How well do first-principles methods describe KSnAsS5 (Pbam)?

Volume
- calculated, r2SCAN+rVV10: 26.06 Å³/atom
- expt.: 26.03 Å³/atom (293 K, diffraction)

Band gap
- calculated, r2SCAN+rVV10: 2.04 eV
- calculated, HSE06: 2.61 eV
- expt.: 2.11 eV (powder, diffuse reflectance)